compound	symmetry	method	result	observed
SrGe₂	P-3m1, no. 164	PBE0	lattice constant a 4.108 Å; lattice constant c 5.203 Å	a = 4.104, c = 5.165 Å (diffraction)
NASICON-type RbTi₂P₃O₁₂	-	r²SCAN+D4	lattice constant a 8.311 Å; lattice constant c 23.634 Å	a = 8.35, c = 23.43 Å (rhombohedral)
rhombohedral PbCs₄Br₆	-	vdW-DF2	lattice constant a 14.044 Å; lattice constant c 17.705 Å	a = 13.73, c = 17.32 Å (diffraction)
tetragonal Fe₂B	I4/mcm, no. 140	PBE	lattice constant a 5.053 Å; lattice constant c 4.231 Å	a = 5.132 Å (tetragonal)
tetragonal TiBaO₃	P4mm, no. 99	r²SCAN+D3	lattice constant a 3.965 Å; lattice constant c 4.072 Å	a = 3.99, c = 4.04 Å (tetragonal perovskite)
NbBr₅	P-1, no. 2	r²SCAN-L	lattice constant a 6.681 Å; lattice constant b 7.258 Å; lattice constant c 9.808 Å; cell angle α 109.21 degrees; cell angle β 90.91 degrees; cell angle γ 116.21 degrees	-
CuBaSF	P4/nmm, no. 129	r²SCAN+D4	lattice constant a 4.077 Å; lattice constant c 9.040 Å	a = 4.123, c = 9.033 Å
chalcopyrite ZnSiP₂	-	AM05	lattice constant a 5.359 Å; lattice constant c 10.453 Å	a = 5.4, c = 10.441 Å (chalcopyrite, 298 K)
Te-I	-	MS2	lattice constant a 4.354 Å; lattice constant c 5.961 Å	a = 4.451, c = 5.926 Å (trigonal chain structure, x-ray diffraction)
Si₂ON₂	Cmc2₁, no. 36	HSEsol	lattice constant a 8.858 Å; lattice constant b 5.487 Å; lattice constant c 4.838 Å	a = 8.891, b = 5.478, c = 4.83 Å (diffraction, on the paper's own axes)
tetragonal LaC2	I4/mmm	r²SCAN0	lattice constant a 3.950 Å; lattice constant c 6.553 Å	a = 3.95, c = 6.585 Å (body-centred tetragonal)
P2Se5	P21/c	LAK	lattice constant a 7.110 Å; lattice constant b 21.283 Å; lattice constant c 6.111 Å; cell angle β 114.42 degrees	-